DFT results

DFT (r2SCAN) run on TmB2C2 [P4/mbm, tetragonal] finished: absorption of a small sphere in water (400 to 700 nm) = 26 μm²/μm³, absorption of a small sphere in water (700 to 1350 nm) = 15 μm²/μm³
DFT (r2SCAN) run on Sc5Rh6Sn [Immm, orthorhombic] finished: colour CIELAB (L*) = 71, colour CIELAB (a*) = 6, colour CIELAB (b*) = 12, colour CIELAB (C*) = 13
DFT (r2SCAN) run on SrCoSi2 [R-3m, rhombohedral] finished: mean spins with what they induce (Co) = 0.87 μB
DFT (r2SCAN) run on CsNa2Gd2(BO3)(PO4)2 [Cmcm, orthorhombic] finished: electrons per atom (filled shells, B 2p) = 1.0, band centre from the valence band top (filled shells, B 2p) = -3.85 eV, electrons per atom (filled shells, P 3p) = 1.0, band centre from the valence band top (filled shells, P 3p) = -4.69 eV, electrons per atom (filled shells, O 2p) = 5.0, band centre from the valence band top (filled shells, O 2p) = -2.31 eV
DFT (r2SCAN) run on Ra2Eu(BO3)2 [C2/m, monoclinic] finished: net magnetic moment = 0.64 μB/atom
DFT (r2SCAN) run on TaV2Co5 [I4/mmm, tetragonal] finished: colour CIELAB (L*) = 79, colour CIELAB (a*) = 2, colour CIELAB (b*) = 0.00, colour CIELAB (C*) = 2
DFT (r2SCAN) run on La2CuGa [Pmmn, orthorhombic] finished: plasma frequency = 2.27 eV, rms Fermi velocity = 2.93 ×10⁵ m/s, resistivity times mean free path = 31.1 ×10⁻¹⁶ Ω m², lowest plasma frequency = 2.11 eV, highest plasma frequency = 2.48 eV, resistivity times mean free path along best axis = 28.4 ×10⁻¹⁶ Ω m²
r²SCAN+rVV10 run on CuPt2F12 [P-1, triclinic] finished: site moments (Cu) = 1.00 μB, site moments (Pt) = 0.27 μB
r²SCAN+rVV10 run on LiSH·H2O [C2/m, monoclinic] finished: bulk modulus = 23 GPa
hybrid DFT (HSE06) run on MnGa2Se4 [P-42m, tetragonal] finished: theoretical least direct gap = 1.89 eV; vs observed: MnGa2Se4 (defective chalcopyrite, I-4): band gap = 2.67 eV (single crystal, 0 K, temperature-dependent optical absorption)
DFT (r2SCAN) run on Rb3TiOF5 [I4mm, tetragonal] finished: electron density of states mass = 17 m_e, effective density of conduction states at 300 K = 1.7e+21 per cm³, distance to the next conduction band = 0.67 eV, hole mass = 12 m_e, hole density of states mass = 20 m_e, effective density of valence states at 300 K = 2.2e+21 per cm³
DFT (r2SCAN) run on CrRh5Cu2 [I4/mmm, tetragonal] finished: formation energy = -0.04 eV/atom